Calculated properties

SnPt3La2 (P6_3/mmc, #194), Sb replacing Sn, site fraction 1/6 / DFT (PBEsol) / density of electronic states g(E) within roughly 0.4 eV on either side of the Fermi level: 0.691 states/eV per atom
AuCu (I41/amd) / PET-OMAD-S (machine-learned potential) / volume per atom: 14.3 Å3/atom [expt.: AuCu (P4/mmm): volume = 14.39 Å³/atom (diffraction)]